Calculations on Cr3Si-type trimolybdenum silicide (-1% (110) biaxial strain) with DFT (PBE) (remark: doubtful) yield a density of electronic states g(E) within roughly 0.2 eV on either side of the Fermi level of 0.425 states/eV per atom. With WC, we obtain for beta-silicon nitride [P63/m] (at 15 GPa) an electron effective mass m* of 0.49 m₀. Experimentally, Si3N4 (amorphous) has an electron mass of 0.5 m_e (film, approximate value). With DFT (PBE), we obtain for orthorhombic NiIn4 [Ccce] (+1% (001) biaxial strain) a unit-cell edge length a of 6.324 angstrom, a b-axis lattice constant of 12.32 angstrom, a length of lattice vector c of 6.189 angstrom, a mass density of 7.136 g/cm3, an avg. NN distance r_NN of 2.716 angstrom and a distance from indium to the closest atom in its first coordination shell of 2.716 angstrom. With BLYP, we obtain for cubic PbTiO3 [Pm-3m] a mean atomic volume of 13.0 Å3/atom. When PbTiO3 (P4mm) is measured, the volume is 12.68 Å³/atom (298 K, diffraction). With DFT (PBEsol), we obtain for a two-dimensional (2D) nanosheet of Sb2Se2Te (+2.25% equibiaxial in-plane strain) an avg. NN distance r_NN of 2.912 angstrom, a z_max − z_min of the atomic positions of 6.767 angstrom, a distance from antimony to the closest atom in its first coordination shell of 2.814 angstrom and a longest Sb bond length in the first coordination shell of 3.001 angstrom. Calculations on monoclinic CaSn3O4 [Cm] with rev-vdW-DF2 yield a mean atomic volume of 17.2 Å3/atom. Calculations on monoclinic Fe2GaP [P21] with MACE-MPA-0 (machine-learned potential) (remark: without LO-TO splitting) yield a highest Γ-point phonon frequency of 328 cm-1. With DFT (PBEsol), we obtain for hexagonal Lu3Mn3Ga2Si [P-6] (-3% (0001) biaxial strain) a unit-cell edge length a of 6.473 angstrom, a length of lattice vector c of 4.154 angstrom, a mass density of 9.446 g/cm3, an avg. NN distance r_NN of 2.632 angstrom, a distance from lutetium to the closest atom in its first coordination shell of 2.807 angstrom and a longest Lu bond length in the first coordination shell of 3.348 angstrom. With DFT (PBE), we obtain for tetragonal Sn2ZrTiO6 [P4mm] (in the Pb2ZrTiO6 lattice) a calculated band gap of 1.14 eV. With RPBE, we obtain for tetragonal ScZnTlC2 [P-4m2] (at 5 GPa) a mean atomic volume of 16.6 Å3/atom. With PET-OMat-S (machine-learned potential), we obtain for cubic FePb2TaO6 [Fm-3m] (under uniaxial strain of -2% in the [001] direction) (remark: not the ground state) an E(ε) − E(0) of 2.803 meV/atom and a σ (uniaxial, tension positive) of -3.866 GPa. Calculations on orthorhombic TiWAs2 [Imm2] (-0.5% (010) biaxial strain) with PET-OMat-S (machine-learned potential) yield a mean atomic volume of 16.6 Å3/atom.